First-principles data

Crystal  Space group  Theory  Remark  Result  expt.
SnGeTe2  R3m  r²SCAN+rVV10  without LO-TO splitting  ω<sub>max</sub>(Γ) 160 cm-1  -
CsCl-type TbTl  -  phonons alone in PBEsol, at 300 K  -  electron MFP at room temperature 7.5 nm  -
Cs1 P5  Imm2  an independent-particle absorption spectrum (r²SCAN, shifted to HSE06's gap)  -  double refraction for 589 nm light 0.715; refractive index at a wavelength of 589 nm 2.40; computed absorption onset relative to the band gap 0.33 eV  -
Li4 P1  R-3m  DFT (r2SCAN)  -  ΔE<sub>f</sub> -0.49 eV/atom  -
B2 Nb3 O12 Rb3  P31m  DFT (r2SCAN)  -  volumetric mass density 4.56 g/cm³; formation energy with respect to competing phases -18 meV/atom; cohesive energy per atom 6.13 eV/atom  -
RhSi  Pnma  r²SCAN+rVV10  -  magnetic moment 0.00 μB per atom  -
Cl1 I1 O2 Sc2  Pmm2  r²SCAN with spin-orbit coupling  -  r2SCAN spin splitting at the valence band maximum 0.000 meV; Rashba parameter at the VBM (r2SCAN) 0.01 eV Å; r²SCAN spin-splitting energy ΔE at the CBM 0.000 meV; Rashba parameter at the conduction band minimum (r2SCAN) 0.00 eV Å; valence-band-edge valley splitting calculated with r²SCAN 0.000 meV  -
As3 Pb1  R-3m  anisotropic Eliashberg theory in PBEsol  -  critical temperature within the anisotropic Migdal–Eliashberg formalism 0.2 K  -
O12 Os1 Rb2 Re2  I4<sub>1</sub>/a  DFT (r2SCAN)  -  static relative permittivity 4.3  -
As1 Pt1 Sr1  P6<sub>3</sub>/mmc  anisotropic Eliashberg theory in PBEsol  -  critical temperature within the anisotropic Migdal–Eliashberg formalism 4.5 K  superconducting temperature = 2.4 K (by magnetisation, on a polycrystal)
Ni1 Si3 Ti3 W2  Amm2  DFT (r2SCAN)  -  V/N 14.3 A^3/atom  -
Cu4 Po1 Rb1 S2  R-3m  DFT (r2SCAN)  -  V/N 20.5 A^3/atom  -